Simulation summary

- B4Be4Na2O11 (space group P1): revPBE lattice constant a 8.963 Å, b 13.082 Å, length of lattice vector c 15.499 Å, α 89.98 °, lattice angle β 89.97 °, γ 69.90 °
- Fe4P12Pr (space group Im-3): MS2 lattice constant a 7.782 Å; vs experiment: a = 7.813 Å (diffraction)